Simulation summary

1. zinc blende AlAs (space group F4̄3m), +4.5% uniaxial strain along [001]: GGA-PBEsol bulk modulus 67 GPa; vs observed: unstrained AlAs (F-43m): bulk modulus = 74 GPa (X-ray diffraction in a diamond anvil cell)
2. B₈Mg₃Sc (space group P6/mmm): GGA-PBEsol bulk modulus 165 GPa
3. zinc blende AlSb, at 4 GPa: GGA-PBEsol bulk modulus 71 GPa; vs observed: AlSb (zincblende, F-43m) at ambient pressure: bulk modulus = 58 GPa
4. Pb₂Se₂SnTe (space group I4/mmm): DFT-LDA bulk modulus 55 GPa
5. antifluorite Li₂S, at 15 GPa: GGA-PBE bulk modulus 94 GPa; vs observed: Li2S (Fm-3m) at ambient pressure: bulk modulus = 52 GPa
6. RbO3Br (space group R3m): GGA-PBEsol bulk modulus 19 GPa
7. Cu₂PtW (space group P4/mmm): PET-OMat-S (machine-learned potential) bulk modulus 198 GPa
8. CrMo₃ (space group Fm3̄m): PET-OMAD-S (machine-learned potential) bulk modulus 256 GPa